Calculated properties

- tetragonal As1 Ta1 in No. 109, +1.6% isotropic strain within the (001) plane: PET-OMat-S (machine-learned potential) cell volume per atom 17.9 Å³ per atom
- HfTaC2 in P4/mmm, at 15 GPa: r2SCAN cell volume per atom 11.2 Å³ per atom
- tetragonal Cu1 H2 In1 O2 in No. 115, under 2 GPa pressure: BLYP cell volume per atom 11.5 Å³ per atom
- trigonal Si3 Sn1 in No. 156: GFN1-xTB (tight binding) cell volume per atom 24.2 Å³ per atom
- PtSn4-type IrSn4, -0.75% isotropic strain within the (001) plane: PBEsol cell volume per atom 22.5 Å³ per atom; vs experiment: unstrained IrSn4 (I41/acd): volume 22.66 Å³/atom (diffraction)
- orthorhombic Ge1 Si1 in No. 51, -3% isotropic strain within the (010) plane: Tersoff (force field) cell volume per atom 20.3 Å³ per atom
- cubic Al2 Ca1 S4 in No. 227: WC cell volume per atom 20.8 Å³ per atom
- orthorhombic perovskite NaZnF3, +1.5% isotropic strain within the (001) plane: PBEsol cell volume per atom 11.9 Å³ per atom; vs experiment: unstrained NaZnF3 (Pnma): volume 11.72 Å³/atom (293 K, diffraction)
- hexagonal Ge1 Pd4 Si1 in No. 187: PBEsol cell volume per atom 14.2 Å³ per atom
- rhombohedral N1 O1 Zr2 in No. 166: PBEsol cell volume per atom 11.8 Å³ per atom
- orthorhombic Hf1 Mo1 P2 in No. 44: PBEsol cell volume per atom 15.7 Å³ per atom
- CoPd3Ge2Si2 in Pm, at 3 GPa: r2SCAN cell volume per atom 14.3 Å³ per atom
- monoclinic As3 Ga6 P2 Sb1 in No. 8: PET-OMAD-S (machine-learned potential) cell volume per atom 22.6 Å³ per atom
- monoclinic C1 Ge4 Si3 in No. 6: PBE cell volume per atom 19.2 Å³ per atom
- orthorhombic Au1 Ni1 Sn8 in No. 21: PBEsol cell volume per atom 23.9 Å³ per atom
- orthorhombic C1 Cr1 N2 W2 in No. 38, uniaxial strain ∥ [100]: +0.5%: PBE cell volume per atom 9.7 Å³ per atom
- trigonal Mo1 Se3 Te1 W1 in No. 156, uniaxial strain ∥ [0001]: -2.4%: PBE+D3(BJ) cell volume per atom 20.4 Å³ per atom
- hexagonal Ag3 In1 Na8 Pb4 in No. 187: PBE cell volume per atom 29.3 Å³ per atom
- monoclinic Pd1 Si4 Ti2 Zr1 in No. 6: revPBE cell volume per atom 16.3 Å³ per atom
- tetragonal Hf2 La1 Na1 O6 in No. 123: PBEsol cell volume per atom 13.5 Å³ per atom
- hexagonal Ge1 Mg1 Ni4 in No. 187: PBEsol cell volume per atom 11.7 Å³ per atom
- In6Ga2Te7S in Amm2, -1% uniaxial strain along [100]: r2SCAN cell volume per atom 31.2 Å³ per atom
- orthorhombic Bi2 O6 Ti1 Zn1 in No. 38: PBE cell volume per atom 15.6 Å³ per atom
- cubic Mg1 Te1 in No. 216: revPBE+D3(BJ) cell volume per atom 32.3 Å³ per atom; vs experiment: Mg1 Te1 (P63mc): volume 32.42 Å³/atom (diffraction)